DFT results

413 MAX phase AlTi4N3 / vdW-DF2 / formation energy: -1.4 eV atom⁻¹
Ba4Ag3Ge20 (Pm-3n) / r²SCAN / volume: 24 A^3/atom; vs experimental value: volume = 23.59 Å³/atom (diffraction)
wolframite-type ferrous tungstate / HSEsol / length of lattice vector a: 4.692 Å / b: 5.672 Å / cell length c: 4.912 Å / angle between the a and c axes: 89.60 degrees; vs experimental value: a = 4.742, b = 5.722, c = 4.971 Å (synchrotron powder XRD, on the paper's own axes)
Zr2InC MAX phase / r²SCAN / B0: 127 GPa; vs experimental value: bulk modulus = 127 GPa (MAX phase)
rock-salt yttrium monosulphide (Fm-3m) / RPBE / longitudinal sound speed cl: 5.52 km/s / S-wave velocity VS: 2.95 km/s / Debye temperature (ΘD): 333 K; vs experimental value: longitudinal speed of sound = 5.79 km/s (from the elastic constants, on a single crystal), transverse speed of sound = 3.181 km/s (single crystal, isotropic average of ultrasonic single-crystal elastic constants), Debye temperature = 358 K (single crystal, calorimetric, low-temperature specific heat)
CsInCl3 (I4/m) / DFT-LDA / volume: 29 A^3/atom
Cs2Ba3(P2O7)2 (P212121) / r2SCAN0 / theoretical minimum direct energy gap: 7.72 eV
sulvanite Cu3VS4 / r2SCAN+D3 / length of lattice vector a: 5.325 Å; vs experimental value: a = 5.37 Å (cubic, primitive cell)
B2 ZrRu (Pm-3m) / vdW-DF-cx / volume: 17 A^3/atom; vs experimental value: volume = 17.16 Å³/atom (diffraction)
dicobalt boride (I4/mcm) / PBE0 / volume: 9 A^3/atom; vs experimental value: volume = 8.85 Å³/atom (diffraction)
NaCl-type sodium bromide / vdW-DF2 / length of lattice vector a: 6.045 Å; vs experimental value: a = 5.94 Å (NaCl structure, x-ray diffraction)
CaMg2 (P63/mmc) / GGA-PBEsol / volume: 28 A^3/atom; vs experimental value: volume = 28.74 Å³/atom (293 K, diffraction)
B2 HfCo (Pm-3m) / vdW-DF3-opt2 / volume: 15 A^3/atom; vs experimental value: volume = 15.84 Å³/atom (diffraction)
rock-salt strontium monoxide, structure relaxed at the r²SCAN level / G0W0 from r2SCAN / theoretical energy band gap: 5.7 eV; vs experimental value: band gap = 5.77 eV
bromellite (beryllium monoxide), structure relaxed at the r²SCAN level / r2SCANh / theoretical minimum direct energy gap: 9.48 eV; vs experimental value: band gap = 10.59 eV (ground-state structure, not zinc-blende)
pentaniobium trisilicide (I4/mcm) / PET-OMat (a learned potential that was trained on PBE), at its own relaxed structure and not DFT's / formation energy: -0.7 eV atom⁻¹; vs experimental value: formation enthalpy = -451.9 kJ/mol (tetragonal, 298 K)
alpha-tricadmium diphosphide / r2SCAN+D3 / volume: 23 A^3/atom; vs experimental value: Cd3P2 (Pn-3m): volume = 22.25 Å³/atom (diffraction)
α-anhydrous beryllium sulfate / r2SCAN+D4 / formation energy: -2.0 eV atom⁻¹; vs experimental value: formation enthalpy = -288.05 kcal/mol (α, 298 K)
C14 ScFe2 / revTPSS / local spin moment on Sc: 0.36 μ_B / local spin moment on Fe: 1.71 μ_B
PrLuSe3 (Cmcm) / AM05 / length of lattice vector a: 3.998 Å / b: 12.954 Å / cell length c: 9.881 Å; vs experimental value: a = 4.005, b = 12.996, c = 9.865 Å (single crystal, 193 K, single-crystal X-ray diffraction, on the paper's own axes)
pyrochlore yttrium dititanate / r2SCAN+D4 / elastic stiffness constant C33: 366 GPa / elastic stiffness constant C44: 107 GPa / elastic stiffness constant C66: 107 GPa; vs experimental value: C44 = 97.18 GPa (single crystal, resonant ultrasound spectroscopy)
Ba5In4Te4S7 (Imm2) / vdW-DF2 / volume: 35 A^3/atom; vs experimental value: volume = 31.43 Å³/atom (293 K, diffraction)
kagome-staircase nickel orthovanadate / optB88-vdW / B0: 136 GPa; vs experimental value: bulk modulus = 139 GPa (orthorhombic kagome staircase, 300 K, high-pressure synchrotron powder XRD)
rhombohedral dibismuth tritelluride / rev-vdW-DF2 / volume: 35 A^3/atom; vs experimental value: volume = 33.87 Å³/atom (diffraction)